First-principles data

Calculations on AlZn2Mo (P4/mmm, #123) with hybrid DFT (HSE06) (remark: without LO-TO splitting) yield a highest zone-center phonon frequency of 334 cm⁻¹.
Calculations on NaScTe2 (P-42_1m, #113) (in the ScAgTe2 lattice) with DFT (LDA) (remark: without LO-TO splitting) yield a highest zone-center phonon frequency of 289 cm⁻¹.
With DFT (r2SCAN), we obtain for AlNaS2 (R-3m, #166) (remark: without LO-TO splitting) a highest zone-center phonon frequency of 441 cm⁻¹.
With MACE-MPA-0 (machine-learned potential), we obtain for NiPtMo2 (Cmmm, #65) (remark: without LO-TO splitting) a highest zone-center phonon frequency of 203 cm⁻¹.
Calculations on ZnCu2Zr (Fm-3m, #225) with PBEsol+SOC (remark: without LO-TO splitting) yield a highest zone-center phonon frequency of 225 cm⁻¹.
With MACE-MPA-0 (machine-learned potential), we obtain for Zn2YSrSi2 (P-3m1, #164) (remark: without LO-TO splitting) a highest zone-center phonon frequency of 296 cm⁻¹.
With DFT (r2SCAN), we obtain for Ga3PdLa (I4mm, #107) (remark: without LO-TO splitting) a highest zone-center phonon frequency of 215 cm⁻¹.
Calculations on half-Heusler IrTaGe (under biaxial strain of -1% in the (110) plane) with DFT (PBEsol) (remark: without LO-TO splitting) yield a highest zone-center phonon frequency of 217 cm⁻¹.
With PET-OMat-S (machine-learned potential), we obtain for NiRhSr (Imma, #74) (remark: without LO-TO splitting) a highest zone-center phonon frequency of 192 cm⁻¹.
With DFT (r2SCAN), we obtain for ZrTi4N4 (I4/m, #87) (under biaxial strain of -3% in the (001) plane) (remark: without LO-TO splitting) a highest zone-center phonon frequency of 648 cm⁻¹.
Calculations on hafnium tungstate (P-3m1, #164) (under biaxial strain of +1.6% in the (0001) plane) with rVV10 (remark: doubtful: it relaxed to a cell whose proportions differ from the given one's by over 8%; without LO-TO splitting) yield a highest zone-center phonon frequency of 998 cm⁻¹.
Calculations on Cs2LiGaCl6 (Fm-3m) (at 1 GPa) with DFT (PBEsol) (remark: without LO-TO splitting) yield a highest zone-center phonon frequency of 287 cm⁻¹.
Calculations on L12 NiPt3 (+2.25% shear deformation between [110] and [001]) with MEAM (force field) (remark: without LO-TO splitting) yield a highest zone-center phonon frequency of 213 cm⁻¹.
With EAM (force field), we obtain for Al2Cu3Ag (P3m1, #156) (remark: without LO-TO splitting) a highest zone-center phonon frequency of 277 cm⁻¹.
Calculations on Al4GaInN3P3 (Cm, #8) (uniaxially strained by -3% along [100]) with DFT (r2SCAN) (remark: without LO-TO splitting) yield a highest zone-center phonon frequency of 712 cm⁻¹.
Calculations on Cd2GeTe4 (I-4, #82) with hybrid DFT (HSE06) (remark: without LO-TO splitting) yield a highest zone-center phonon frequency of 240 cm⁻¹.
With CHGNet 0.3.0 (machine-learned potential), we obtain for SnMgPb2Se4 (P2/m, #10) (uniaxially strained by +0.75% along [010]) (remark: without LO-TO splitting) a highest zone-center phonon frequency of 129 cm⁻¹.
Calculations on scheelite-type lanthanum orthoarsenate (pressure: 1.5 GPa) with DFT (r2SCAN) (remark: without LO-TO splitting) yield a highest zone-center phonon frequency of 837 cm⁻¹.
With DFT (r2SCAN), we obtain for ordered CdS0.25Se0.75 (R3m, #160) (under biaxial strain of +2% in the (0001) plane) (remark: without LO-TO splitting) a highest zone-center phonon frequency of 268 cm⁻¹.
With MACE-MPA-0 (machine-learned potential), we obtain for Au3GeS4 (I-42m, #121) (remark: without LO-TO splitting) a highest zone-center phonon frequency of 298 cm⁻¹.
With SevenNet-l3i5 (machine-learned potential), we obtain for η-AuSn4 (Ccce) (+0.8% biaxial strain in the (010) plane) (remark: without LO-TO splitting) a highest zone-center phonon frequency of 117 cm⁻¹.
Calculations on SbSeI (P63mc) with r2SCAN+D3(BJ) (remark: without LO-TO splitting) yield a highest zone-center phonon frequency of 205 cm⁻¹. In experiments on SbSeI (Pnma), the highest zone-centre phonon is 206 cm⁻¹ (film, Raman scattering).
Calculations on GaRuSr2O6 (Fm-3m, #225) with SevenNet-0 (machine-learned potential) (remark: not the ground state; without LO-TO splitting) yield a highest zone-center phonon frequency of 760 cm⁻¹.
Calculations on ordered PbS0.8Se0.2 (C2/m, #12) with DFT (PBEsol) (remark: without LO-TO splitting) yield a highest zone-center phonon frequency of 216 cm⁻¹.